BaCo2V2O8 (I41/acd): theory against experiment

Volume. In the lab it is 12.53 Å³/atom (diffraction) and 12.55 Å³/atom (298 K, diffraction). Calculations give 12.57 Å³/atom with r²SCAN+U.